Compound & Symmetry & System & Theory & Remark & Result & experiment \\
\hline
NiCoFe2 & No. 166 & - & DFT-LDA & - & electronic density of states near the Fermi level (within about 0.2 eV) 1.405 states/eV per atom; average Fermi velocity 2.296 10⁵ m/s; spin polarization near the Fermi level -30.01 %; largest local spin magnetic moment μ_spin 2.234 Bohr magnetons & - \\
TiZr2HfSi4 & No. 25 & at 3 GPa & WC & - & electronic density of states near the Fermi level (within about 0.2 eV) 0.420 states/eV per atom & - \\
Ta3CN2 & No. 38 & +2.4% uniaxial strain along [100] & MS2 & doubtful: the average over energy may be far from the value at the Fermi level itself, and can even change the other way & electronic density of states near the Fermi level (within about 0.2 eV) 0.225 states/eV per atom & - \\
Al4NiRhRu2 & No. 166 & - & DFT (PBEsol) & - & electronic density of states near the Fermi level (within about 0.2 eV) 0.194 states/eV per atom & - \\
WTaTe4 & - & ultrathin sheet, +2% biaxial strain in its plane & LDA+SOC & - & electronic density of states near the Fermi level (within about 0.2 eV) 0.640 states/eV per atom & - \\
YZn5 & P6/mmm & - & DFT (PBE) & doubtful & electronic density of states near the Fermi level (within about 0.2 eV) 0.346 states/eV per atom & - \\
Al2CuAg2 & No. 160 & - & LAK & - & electronic density of states near the Fermi level (within about 0.2 eV) 0.207 states/eV per atom & - \\
Ba2SnPbO6 & P4/mmm & - & SCAN & doubtful & electronic density of states near the Fermi level (within about 0.2 eV) 0.024 states/eV per atom & - \\
CuZr & Cm & +1% biaxial strain in the (001) plane & DFT-LDA & - & electronic density of states near the Fermi level (within about 0.2 eV) 1.021 states/eV per atom & - \\
Nb2SiN & P4/mmm & +2.25% shear strain between [110] and [001] & DFT (PBE) & - & electronic density of states near the Fermi level (within about 0.2 eV) 0.619 states/eV per atom; average Fermi velocity 5.420 10⁵ m/s; strain energy 1.449 meV/atom; σ_shear 1.492 GPa & - \\
ordered NiSe0.5Te0.5 & - & ultrathin sheet, -1.2% uniaxial strain along a shortest lattice vector & DFT (PBEsol) & - & electronic density of states near the Fermi level (within about 0.2 eV) 0.899 states/eV per atom; strain energy 0.824 meV/atom; uniaxial stress as force per unit width (positive for tension) -0.515 N/m & - \\
Ni & Fm-3m & - & DFT (PBE) & - & electronic density of states near the Fermi level (within about 0.2 eV) 1.694 states/eV per atom; average Fermi velocity 2.795 10⁵ m/s; spin polarization near the Fermi level -79.87 %; G_Hill 93.23 GPa; aggregate Young's modulus Y (VRH) 241.3 GPa; elastic stiffness c11 273.1 GPa & shear modulus = 79 GPa (fcc, commercial purity), Young's modulus = 210 GPa (298 K), C11 = 261.4 GPa (single crystal, 4 K, 10 MHz pulse-echo) \\
Al2CuAg & No. 187 & - & DFT (PBE) & - & electronic density of states near the Fermi level (within about 0.2 eV) 0.251 states/eV per atom; average Fermi velocity 9.016 10⁵ m/s; polarization-averaged intraband plasma energy 6.649 eV; Drude plasma frequency for light polarized in the basal plane 6.677 eV; free-carrier plasma energy in the c direction 6.593 eV; directionally averaged resistivity–mean free path product 12.04 10⁻¹⁶ Ω m² & - \\
PbSiGe2 & No. 25 & +1.6% uniaxial strain along [100], other dimensions held & DFT (PBEsol) & - & electronic density of states near the Fermi level (within about 0.2 eV) 0.080 states/eV per atom; strain energy 2.024 meV/atom; uniaxial stress σ (positive in tension) 1.568 GPa & - \\
CuCoFe2 & No. 10 & +3.6% biaxial strain in the (001) plane, other dimensions held & LAK & - & electronic density of states near the Fermi level (within about 0.2 eV) 0.656 states/eV per atom; average Fermi velocity 3.765 10⁵ m/s; spin polarization near the Fermi level -61.50 %; largest local spin magnetic moment μ_spin 3.063 Bohr magnetons & - \\
Os2ThSi2 & No. 139 & +3% uniaxial strain along [001], other dimensions held & r2SCAN meta-GGA & - & electronic density of states near the Fermi level (within about 0.2 eV) 0.517 states/eV per atom; strain energy 13.05 meV/atom; uniaxial stress σ (positive in tension) 7.500 GPa & - \\
AgPd2AuGe2 & P3m1 & on the lattice of AgPd2AuSn2 & DFT (PBEsol) & - & electronic density of states near the Fermi level (within about 0.2 eV) 0.478 states/eV per atom & - \\
Re2SSe2Te & No. 156 & - & PBE+D3(BJ) & - & electronic density of states near the Fermi level (within about 0.2 eV) 0.751 states/eV per atom; G_Hill 26.86 GPa; aggregate Young's modulus Y (VRH) 68.44 GPa; elastic stiffness c11 102.7 GPa; elastic stiffness c12 7.64 GPa; elastic stiffness c13 39.86 GPa & - \\
PbNbO3 & Pm-3m & - & SCAN & - & electronic density of states near the Fermi level (within about 0.2 eV) 0.394 states/eV per atom & - \\
Ni3RuSi4 & No. 6 & +1% biaxial strain in the (001) plane, other dimensions held & DFT-LDA & - & electronic density of states near the Fermi level (within about 0.2 eV) 0.240 states/eV per atom & - \\
L10 FeNi & - & - & DFT (PBE) & - & electronic density of states near the Fermi level (within about 0.2 eV) 0.623 states/eV per atom; average Fermi velocity 4.678 10⁵ m/s; spin polarization near the Fermi level -29.17 %; largest local spin magnetic moment μ_spin 2.540 Bohr magnetons & Fe0.5Ni0.5 (alloy, Fm-3m): ordered moment = 2.54 μB (single crystal, for Fe, 300 K, disordered, neutron scattering) \\
CoTiO2Br2 & - & sheet, +2% uniaxial strain in its plane, at right angles to a shortest lattice vector & DFT-LDA & - & electronic density of states near the Fermi level (within about 0.2 eV) 0.643 states/eV per atom; spin polarization near the Fermi level -84.35 %; largest local spin magnetic moment μ_spin 2.380 Bohr magnetons & - \\
CuSrH3 & Pm-3m & - & rVV10 & - & electronic density of states near the Fermi level (within about 0.2 eV) 0.052 states/eV per atom & - \\
V4ZrN5 & No. 166 & - & r2SCAN meta-GGA & - & electronic density of states near the Fermi level (within about 0.2 eV) 0.682 states/eV per atom & - \\
FeBr2 & - & sheet, +2% biaxial strain in its plane & LDA (VWN) & - & electronic density of states near the Fermi level (within about 0.2 eV) 1.054 states/eV per atom; spin polarization near the Fermi level -100 %; largest local spin magnetic moment μ_spin 3.441 Bohr magnetons & - \\
AlAgTa6 & No. 200 & - & DFT-LDA & - & electronic density of states near the Fermi level (within about 0.2 eV) 1.383 states/eV per atom & - \\
B2 silver(I) fluoride & - & - & DFT (PBEsol) & doubtful & electronic density of states near the Fermi level (within about 0.2 eV) 0.148 states/eV per atom & - \\
PbTiO2Te & Pmm2 & - & DFT (PBEsol) & doubtful & electronic density of states near the Fermi level (within about 0.2 eV) 0.113 states/eV per atom & - \\
TiRuBi2O6 & No. 25 & - & DFT-LDA & - & electronic density of states near the Fermi level (within about 0.2 eV) 0.353 states/eV per atom & - \\
Cu3Pt & No. 12 & +2.25% shear strain between [100] and [010] & DFT (PBE) & - & electronic density of states near the Fermi level (within about 0.2 eV) 0.367 states/eV per atom; average Fermi velocity 6.659 10⁵ m/s & - \\
BiSnCuAg & No. 25 & - & DFT (PBEsol) & - & electronic density of states near the Fermi level (within about 0.2 eV) 0.422 states/eV per atom & - \\
cadmium tin arsenide (CdSnAs2) & No. 166 & - & PBE+D3(BJ) & - & electronic density of states near the Fermi level (within about 0.2 eV) 0.564 states/eV per atom; average Fermi velocity 7.614 10⁵ m/s; G_Hill 29.64 GPa; aggregate Young's modulus Y (VRH) 77.85 GPa; relative total energy (I-42d phase taken as zero) 58.54 meV/atom; isotropic Poisson ratio (VRH) 0.313 & CdSnAs2 (I-42d): Young's modulus = 75.3 GPa \\